Calculated properties

## Ta3HfC4 (P4/mmm)
PET-OMat-S (machine-learned potential) results
remark: without LO-TO splitting
ω_max(Γ): 622 1/cm

## InP, -1.5% [111] uniaxial strain
DFT-PBEsol results
remark: without LO-TO splitting
ω_max(Γ): 301 1/cm
observed: unstrained InP (zinc blende, F-43m): highest zone-centre phonon = 302 cm⁻¹ (confocal micro-Raman)

## cristobalite-like BPO4, at a pressure of 3 GPa
DFT-PBEsol results
remark: without LO-TO splitting
ω_max(Γ): 1091 1/cm

## HfAl2 (P6/mmm)
PET-MAD-S 1.6 (machine-learned potential) results
remark: without LO-TO splitting
ω_max(Γ): 391 1/cm

## w-BN (P6_3mc), at a pressure of 4 GPa
DFT-PBEsol results
remark: without LO-TO splitting
ω_max(Γ): 1124 1/cm
observed: BN (hexagonal, AA' stacking, P63/mmc) at ambient pressure: highest zone-centre phonon = 1367 cm⁻¹ (infrared spectroscopy)

## Al2GaP2As (I-4m2)
GFN1-xTB (tight binding) results
remark: without LO-TO splitting
ω_max(Γ): 400 1/cm

## Mg2Pb (Fm-3m)
DFT-PBEsol results
remark: without LO-TO splitting
ω_max(Γ): 205 1/cm

## zinc-blende CdS (F-43m), +1.2% [111] uniaxial strain
DFT-PBEsol results
remark: without LO-TO splitting
ω_max(Γ): 233 1/cm
observed: CdS (F-43m): highest zone-centre phonon = 246 cm⁻¹ (film, 4.1 nm, 100 K, in situ resonant Raman)

## MgB2SnO6 (R-3)
DFT-PBEsol results
remark: without LO-TO splitting
ω_max(Γ): 1229 1/cm

## Pt2CuAl (P3m1)
DFT-PBEsol results
remark: without LO-TO splitting
ω_max(Γ): 367 1/cm

## LiHF2 (R-3m)
PET-OMAD-S (machine-learned potential) results
remark: without LO-TO splitting
ω_max(Γ): 1799 1/cm

## rhombohedral Al4C3, -2.4% (0001) biaxial strain, out-of-plane dimension fixed
DFT-PBEsol results
remark: without LO-TO splitting
ω_max(Γ): 871 1/cm
observed: unstrained Al4C3 (R-3m): highest zone-centre phonon = 864.4 cm⁻¹ (powder, Raman)